Simulation summary

PET-OMat-S (machine-learned potential) run on Li4SrP2 in R-3m finished: mean atomic volume = 17.8 Å^3/atom
r2SCAN+SOC run on SnGe2C in R3m, no. 160, pressure: 6 GPa finished: mean atomic volume = 18.3 Å^3/atom
SevenNet-l3i5 (machine-learned potential) run on Ba2SbAsO7 in Imma, no. 74 finished: mean atomic volume = 14.5 Å^3/atom
PET-OMat-S+D3(BJ) (machine-learned potential) run on AgC2N3 in Pnma, +1% biaxial strain in the (001) plane finished: mean atomic volume = 14.8 Å^3/atom; vs expt.: unstrained AgC2N3 (Pnma): volume = 14.53 Å³/atom (diffraction)
PET-OMAD-S (machine-learned potential) run on Sc3AlN4 in Pm-3m, no. 221, -0.75% uniaxial strain parallel to [001] finished: mean atomic volume = 10.5 Å^3/atom
PET-OMAD-S (machine-learned potential) run on CdAs2 (cadmium diarsenide) in I4122, no. 98 finished: mean atomic volume = 24.8 Å^3/atom
r²SCAN run on KPSSe2 in Immm, no. 71 finished: mean atomic volume = 29.2 Å^3/atom
SevenNet-0+D3(BJ) (machine-learned potential) run on InAl2As2Sb in Pm, no. 6 finished: mean atomic volume = 26.3 Å^3/atom
HSE06 run on Ni7Al in I4/mmm, -0.75% biaxial strain in the (100) plane (remark: doubtful) finished: mean atomic volume = 11.0 Å^3/atom
r²SCAN run on PdAg in Pmmn, no. 59 finished: mean atomic volume = 16.1 Å^3/atom
HSE06+D3 run on Se2S in C2, no. 5, +0.5% (010) biaxial strain finished: mean atomic volume = 29.3 Å^3/atom
r²SCAN run on Ru2FePd5 in I4/mmm, no. 139 (remark: not the ground state; doubtful) finished: mean atomic volume = 14.4 Å^3/atom
SevenNet-0 (machine-learned potential) run on CaBiO3 in R3, no. 146, pressure: 10 GPa finished: mean atomic volume = 13.9 Å^3/atom
GGA-PBEsol run on TaZnPtNi in I-4m2, no. 119 finished: mean atomic volume = 14.0 Å^3/atom
HSE06 run on RuPSe in P21/c, no. 14, pressure: 3 GPa finished: mean atomic volume = 15.8 Å^3/atom
PET-MAD-S 1.6 (machine-learned potential) run on Li2BaSbP in I4mm, no. 107 finished: mean atomic volume = 23.4 Å^3/atom
GGA-PBEsol run on ZrTiBSe in R3m, no. 160 finished: mean atomic volume = 15.4 Å^3/atom
GGA-PBEsol run on Ga4Al2P5Sb in P3m1, no. 156 finished: mean atomic volume = 21.5 Å^3/atom
PET-MAD-S 1.6 (machine-learned potential) run on NaIn2GaF6 in Fm-3m finished: mean atomic volume = 14.9 Å^3/atom
HSE06+D3(BJ) run on Ga3Al3TeSe2S3 in P31m, no. 157, -1% (0001) biaxial strain finished: mean atomic volume = 22.9 Å^3/atom
r2SCAN+rVV10 run on CrAlS3 in Cmc21, no. 36 finished: mean atomic volume = 19.3 Å^3/atom
HSE06 run on Mo3Rh2Pt in P4/mmm, no. 123 finished: mean atomic volume = 14.5 Å^3/atom
GGA-PBEsol run on BaSrMgWO6 in F-43m, no. 216, pressure: 5 GPa finished: mean atomic volume = 12.3 Å^3/atom
AM05 run on antiperovskite Y3AlC finished: mean atomic volume = 22.7 Å^3/atom